HSEsol run on cubic Zr3Al [Pm-3m, #221] finished: cell volume per atom = 20 A^3/atom; vs lab value: volume = 21.18 Å³/atom (diffraction)
B3LYP run on tetragonal Ta5Ge3 [I4/mcm, #140] finished: cell volume per atom = 17 A^3/atom